Calculated properties

compound & space group & case & measured & functional & remark & result \\
\hline
monoclinic ordered SrCd$_2$Al$_{0.5}$In$_{0.5}$Si & C2, monoclinic & - & - & DFT-HSE06 & - & D(E) averaged from about 0.2 eV below to about 0.2 eV above E$_F$ 0.189 states/eV per atom \\
tetragonal ordered Ba$_{2.5}$Sr$_{0.5}$Zn & I4/mmm, tetragonal & - & - & DFT-PBEsol & - & K$_0$ 14 GPa \\
orthorhombic TiGeTe$_4$ & P2$_1$2$_1$2, orthorhombic & - & - & MACE-MPA-0 (machine-learned potential) & - & ΔH$_f$ -0.3 eV per atom \\
tetragonal LaTaNbCu$_2$ & I$\bar{4}$m2, tetragonal & on the lattice of LaTaNbIr2 & - & DFT-r2SCAN & - & average nearest-neighbour interatomic distance 2.717 Å; Cu-site bond length averaged over the 5 nearest neighbours 2.615 Å \\
cubic MgTe & F$\bar{4}$3m, cubic & +1.6% biaxial strain in the (001) plane & unstrained MgTe (β, wurtzite, P63mc): static permittivity = 6.1 & DFT-PBEsol & - & static k value 8 \\
t-HfO$_2$ & - & - & HfO2 (monoclinic, P21/c): highest zone-centre phonon = 774 cm⁻¹ (highest Raman-active mode, Raman spectroscopy) & DFT-r2SCAN & without LO-TO splitting & maximum zone-center phonon frequency (no LO-TO splitting) 688 1/cm \\
trigonal LiZrSe$_2$ & P$\bar{3}$m1, trigonal & - & - & DFT-HSE06 & without LO-TO splitting & maximum zone-center phonon frequency (no LO-TO splitting) 324 1/cm \\
rhombohedral W$_4$Mo$_3$ & R$\bar{3}$m, rhombohedral & - & - & MACE-MPA-0 (machine-learned potential) & - & ΔH$_f$ 0.0 eV per atom \\
rhombohedral Ti$_3$Cr$_2$ & R$\bar{3}$m, rhombohedral & - & - & DFT-r2SCAN & - & density ρ 5.654 g/cc; average nearest-neighbour interatomic distance 2.476 Å; cell length a 4.344 Å; unit cell dimension c 13.35 Å; Cr-site bond length averaged over the 8 nearest neighbours 2.600 Å \\
Pt3Zn & P-6m2 & - & Pt3Zn (Pm-3m): volume = 14.75 Å³/atom (diffraction) & DFT-r2SCAN & - & V/N 15 Å³/atom \\
tetragonal TaAu & P4/mmm, tetragonal & - & - & r²SCAN+rVV10 & - & ΔH$_f$ -0.1 eV per atom \\
monoclinic PbSbTe$_3$ & P2$_1$/m, monoclinic & - & - & rVV10 & - & ΔH$_f$ -0.2 eV per atom \\
Ra4BiP3H4 & R3m & - & - & DFT-PBEsol & - & lowest optical phonon frequency at Γ (imaginary shown as negative) 29.48 1/cm \\
Ag4TeSe & P4mm & - & - & MACE-MPA-0 (machine-learned potential) & without LO-TO splitting & maximum zone-center phonon frequency (no LO-TO splitting) 215 1/cm \\
tetragonal Sc$_2$HfZn & P4/mmm, tetragonal & - & - & rev-vdW-DF2 & without LO-TO splitting & maximum zone-center phonon frequency (no LO-TO splitting) 200 1/cm \\
Sc2GeS4 & C2/m & - & - & DFT-r2SCAN & doubtful & effective mass of electrons 0.72 m0 \\
monoclinic VZn & P2$_1$/m, monoclinic & - & - & DFT-PBEsol & without LO-TO splitting & maximum zone-center phonon frequency (no LO-TO splitting) 288 1/cm \\
BeCd4S5 & I-4 & at 1 GPa & - & DFT-HSE06 & - & computed smallest valence-to-conduction band gap at the same k-point 2.641 eV \\
NaInSiF6 & P312 & - & - & DFT-r2SCAN & without LO-TO splitting & maximum zone-center phonon frequency (no LO-TO splitting) 698 1/cm \\
monoclinic TaTiMo$_{10}$ & C2/m, monoclinic & - & - & MS0 & - & D(E) averaged from about 0.4 eV below to about 0.4 eV above E$_F$ 0.485 states/eV per atom \\
tetragonal CuGa$_2$AsS$_2$ & I$\bar{4}$m2, tetragonal & - & - & DFT-HSE06 & - & V/N 20 Å³/atom \\
rhombohedral ordered Mg$_{0.25}$Hg$_{0.25}$Zn$_{0.5}$S & R3m, rhombohedral & - & - & DFT-PBEsol & - & effective mass of electrons 0.14 m0 \\
Cd2Hg3ZnS6 & Cm & - & - & SevenNet-0 (machine-learned potential) & - & Hill-averaged shear modulus G$_H$ 15.00 GPa; isotropic Young's modulus in the Voigt–Reuss–Hill (VRH) scheme 41.02 GPa; ν$_H$ 0.367; polycrystalline longitudinal sound velocity 3.498 km/s; isotropic aggregate V$_S$ 1.601 km/s; Debye characteristic temperature from elastic data 182.2 K \\
tetragonal Mg$_2$YSi$_2$ & I4/mmm, tetragonal & - & - & DFT-r2SCAN & - & ρλ along the c-axis 10.10 10⁻¹⁶ Ω m² \\